SnCdTl2Te4 in I-42m, No. 121, +0.75% strain applied along the [110] axis
functional: MACE-MPA-0 (machine-learned potential)
volume: 35.4 Å^3/atom
experimental value: unstrained SnCdTl2Te4 (I-42m): volume 32.02 Å³/atom (175 K, diffraction)

GaAlNSb in Cm
functional: PBE+D3(BJ)
calculated band gap Eg: 0.00 eV

cubic perovskite SnSrO3
functional: GGA-PBE
remark: doubtful
reciprocal of the direction-averaged inverse hole effective mass: 1.033 mₑ

ZnCd4O5 in R-3m, No. 166, biaxial ε∥ = +0.8%, (0001) plane
functional: LDA
remark: doubtful
density of electronic states g(E) within roughly 0.2 eV on either side of the Fermi level: 0.034 states/eV per atom